Computed values

Task: estimate the PET-OMat-S (machine-learned potential) result for tetragonal BaCoO$_2$ (#129) (remark: not the ground state).
Answer: volume 15.6 Å³ per atom
In experiments on BaCoO2 (P3121), the volume is 16.62 Å³/atom (diffraction).

Q: What does HSE give for orthorhombic trichromium dicarbide (#63) (+3% equibiaxial strain in (001))?
A: The volume is 8.9 Å³ per atom.
Measurements on unstrained Cr3C2 (Pnma) find a volume of 9.02 Å³/atom (diffraction).

Q: What does r²SCAN give for monoclinic CdGePAs (#9)?
A: The volume is 23.8 Å³ per atom.

Q: What does GGA-PBEsol give for D019 Fe3Ge (P63/mmc) (+2.4% uniaxial strain along [0001])?
A: The volume is 11.8 Å³ per atom.
When unstrained Fe3Ge (P63/mmc) is measured, the volume is 12.21 Å³/atom (diffraction).

Task: estimate the rVV10 result for trigonal VMoS$_3$Se (#156).
Answer: volume 18.9 Å³ per atom

Q: What does r²SCAN give for monoclinic In$_3$Ga$_2$AlP$_6$ (#6)?
A: The volume is 22.9 Å³ per atom.

Q: What does GGA-PBEsol give for triclinic Sr$_2$BiSbO$_2$S$_3$ (#2) (ordered P-1 structure with 60% unlike-atom pairs) (remark: doubtful: it relaxed to a cell whose proportions differ from the given one's by over 8%)?
A: The volume is 21.7 Å³ per atom.

Q: What does r²SCAN give for rhombohedral LaPd$_4$Al$_3$ (#166)?
A: The volume is 17.7 Å³ per atom.

Task: estimate the SCAN result for cubic ordered Al$_{0.75}$In$_{0.25}$N (#221).
Answer: volume 9.6 Å³ per atom

Task: estimate the r²SCAN result for rhombohedral In$_4$GaP$_4$Bi (#160).
Answer: volume 26.8 Å³ per atom

Q: What does r²SCAN give for orthorhombic Ag$_2$CuAl$_5$ (#65) (-2.25% equibiaxial strain in (010))?
A: The volume is 15.2 Å³ per atom.

Task: estimate the r²SCAN result for Ta3Al4 (Immm).
Answer: volume 16.3 Å³ per atom